Computed values

ZrO2 [P42/nmc] by PBE0 -> atomic volume 11.2 Å3/atom [lab value: volume 11.16 Å³/atom (diffraction)]
O8SSb2 [#2] by HSE06 -> atomic volume 13.1 Å3/atom
B5Ga19N24 [#1], no spin by r²SCAN -> atomic volume 10.4 Å3/atom
BiHgSr2 [#123] by r2SCAN+rVV10 -> atomic volume 32.7 Å3/atom
Cu2KSe4Si [#121] by r2SCAN+rVV10 -> atomic volume 22.4 Å3/atom
Al9AsO16 [#143] by r²SCAN -> atomic volume 10.1 Å3/atom
Na25ZrNb7O32 [P1] by r²SCAN -> atomic volume 12.2 Å3/atom
Ba5In4Se3 [#139] by r²SCAN -> atomic volume 35.8 Å3/atom
MgPtSr [#129] by r²SCAN -> atomic volume 24.5 Å3/atom
BiHO6Se2 [#36] by r2SCAN+D4 -> atomic volume 16.7 Å3/atom
CMgN3ScTi2 [#123] by r²SCAN -> atomic volume 10.2 Å3/atom
Al2Mg25O28 [#166] by r²SCAN -> atomic volume 9.3 Å3/atom
O8Ta2W [#35] by r²SCAN -> atomic volume 11.8 Å3/atom
GeSi8 [#141] by r²SCAN -> atomic volume 20.4 Å3/atom
As2BeSi [#33] by HSE06 -> atomic volume 18.9 Å3/atom
Cu4InTh [#216] by r²SCAN -> atomic volume 16.5 Å3/atom
GaO40RuSn4Ti14 [#2] by r²SCAN -> atomic volume 10.8 Å3/atom
FeO40Ti16V7 [#2] by r2SCAN+U -> atomic volume 10.7 Å3/atom
B10La9Pt26 [#139] by r²SCAN -> atomic volume 16.7 Å3/atom
MnRu2Sn [#139] by r²SCAN -> atomic volume 15.0 Å3/atom
Hf3SeTe [#107] by PBEsol -> atomic volume 21.9 Å3/atom
La3N6NdO5Si4 [#198] by PBEsol -> atomic volume 14.0 Å3/atom
Ag2GaO3 [C2/m] by r²SCAN -> atomic volume 12.3 Å3/atom
Ge11O48TaTi11Tl [#38] by HSE06 -> atomic volume 10.1 Å3/atom
O3PbSn [#148] by r²SCAN -> atomic volume 17.4 Å3/atom [lab value: O3PbSn (Fd-3m): volume 15.39 Å³/atom (diffraction)]
BCrO3 [#62] by HSE06 -> atomic volume 8.9 Å3/atom [lab value: BCrO3 (R-3c): volume 8.59 Å³/atom (diffraction)]
CMg2Zr2 [#164] by r²SCAN -> atomic volume 19.9 Å3/atom
Hf4K3N9Ta2 [#12] by r²SCAN -> atomic volume 13.4 Å3/atom
CoInY2 [#123] by r²SCAN -> atomic volume 23.2 Å3/atom
Lu2Fe3O7 [Pnnm] by r²SCAN -> atomic volume 12.0 Å3/atom
Si16S31 [P1] by r2SCAN+rVV10 -> atomic volume 21.9 Å3/atom
Gd4La2O9 [#12] by HSE06 -> atomic volume 15.3 Å3/atom